DFT results

Within PET-OMAD-S (machine-learned potential), In₂Ba₂O₅ (space group C2/m) is found to have a V/N of 17 A^3/atom. Measurements on In2Ba2O5 (Ima2) find a volume of 16.97 Å³/atom (diffraction). Within r2SCAN+rVV10, CuNi₆Ta (space group P-6m2) is found to have a V/N of 11 A^3/atom. Within r²SCAN, Ni₄Li₂As₃P (space group Amm2) is found to have a V/N of 15 A^3/atom. Within r²SCAN, SnCu₂Sb (space group R-3m) is found to have a V/N of 20 A^3/atom.